Simulation summary

We ran PBE on a (110) slab of Hf2CN [P4/mmm] (4.5 Å slab) (remark: doubtful: it includes the strain energy of another functional's geometry) and found that its surface formation energy is 1.9 J/m2.
We ran r2SCAN+D3(BJ) on a substitutional Sb impurity at the S site (site 4 of 8) in TaWMo2S8 [P3m1] (doped with 4.17% antimony) and found that its a-axis length is 3.193 Å, its unit cell dimension c is 25.16 Å, its mean dopant–neighbour distance over the 3 closest atoms is 2.921 Å and its change in cell volume per atom is 1.390 %.
When a (100) slab of LaNiBN [P4/nmm] (7.5 Å slab) is calculated with r2SCAN, the workfunction is 2.9 eV.
We ran MACE-MPA-0 (machine-learned potential) on Cs3CuO [P63/mmc] and found that its GH is 6.37 GPa, its polycrystalline Young's modulus (Hill) is 16.12 GPa, its C11 is 20.43 GPa, its C12 is 6.99 GPa, its C13 is 5.45 GPa and its C33 is 27.12 GPa.
In experiments on SiO2 (Cc), the formation enthalpy is -907.4 kJ/mol (298.15 K, assessed thermochemical data). When silicon(IV) oxide [Cc] is calculated with LDA (remark: doubtful: it includes the strain energy of another functional's geometry), the ΔHf is -3.1 eV per atom.
We ran PBE+D3(BJ) on a (11-20) slab of Sr2AgAuBi2 [P-6m2] (4.9 Å slab) and found that its theoretical Eg is 0.6 eV.
When TiVGe4 [F222] is calculated with PBEsol, the electronic density of states near the Fermi level (within about 0.2 eV) is 0.453 states/eV per atom.
When the (010) surface of PdAuSn8 [C222] (17.6 Å film) is calculated with PBEsol, the workfunction is 4.0 eV.
We ran PET-OMAD-S (machine-learned potential) on Zr3CN2 [P-3m1] and found that its ΔHf is -1.7 eV per atom.
When the (010) surface of In2Ga2P3Bi [Cm] (8.2 Å film) is calculated with LDA, the theoretical direct gap Eg,dir is 0.991 eV.
When a neutral Li interstitial in cubic strontium tin oxide [Pm-3m] (40-atom supercell) is calculated with PBE, the maximum host-atom displacement is 0.381 Å.
When PdCuSn2 [R3] is calculated with TPSS (remark: doubtful: it includes the strain energy of another functional's geometry), the ΔHf is -0.3 eV per atom.
We ran HSE06@PBE on ordered Hf0.25Zr0.75O2 [I-42m] and found that its theoretical Eg is 6.2 eV.
We ran PET-OMat-S (machine-learned potential) on MnFe2Ni3 [P2/m] (remark: without LO-TO splitting) and found that its highest phonon wavenumber at q = 0 (without LO–TO splitting) is 276 cm^-1.
When a substitutional B impurity at the Si site (site 1 of 2) in 4H-carborundum [P63mc] (1 out of 16) is calculated with PBE+D3 (remark: doubtful: it includes the strain energy of another functional's geometry), the substitutional energy is 2.4 eV.
When ordered Sn0.5Ge0.5Sb2TeS3 [Cm] is calculated with LDA, the energy relative to the composition-weighted average of SnGeSb4Te8 and SnGeSb4S8 in their Cm forms is -6.996 meV per atom.
When KFeSe2 [C2/c] is calculated with PBE, the theoretical max. energy gap near EF is 0.605 eV and the theoretical electronic gap between occupied and empty levels is 0.605 eV.
We ran WC on the (11-20) surface of HfSiC2 [R3m] (8.3 Å film) and found that its CBM depth below vacuum is 2.9 eV.
Measurements on CdF2 (Fm-3m) find an ionisation energy of 11.7 eV (photoemission threshold, UPS). We ran revPBE+D3(BJ) on a (111) slab of fluorite cadmium difluoride [Fm-3m] (15.9 Å slab) and found that its E_vac − E_VBM is 8.1 eV.
When a (110) slab of BaSrBiCl [P4/mmm] (13.2 Å slab) is calculated with PBEsol, the CBM depth below vacuum is 3.0 eV.
When a 2D slab of ordered W0.5Mo0.5O3 [Pmn21] (layer count 1) is calculated with r2SCAN+rVV10, the mean NN distance is 1.776 Å, the z_max − z_min of the atomic positions is 6.334 Å, the a-axis length is 3.704 Å and the b-axis lattice constant is 3.811 Å.
When a neutral missing F atom (site 1 of 3) in cesium tetrafluoridobromate(III) [Immm] (24-atom supercell) is calculated with LDA, the total magnetization of the cell is 1 μB and the highest spin moment of any atom is 0.577 μB.
We ran PBE0 on a neutral native Si interstitial in ordered Ge1.5Si1.5N4 [C2] (28-atom supercell) and found that its theoretical max. energy gap near EF is 3.230 eV and its theoretical electronic gap between occupied and empty levels is 3.230 eV.
When a substitutional Se impurity at the N site (next to 3 Hf and 3 Ti) in HfTi2N3 [P-3m1] (1 out of 12) is calculated with LAK, the electronic density of states near the Fermi level (within about 0.4 eV) is 0.415 states/eV per atom.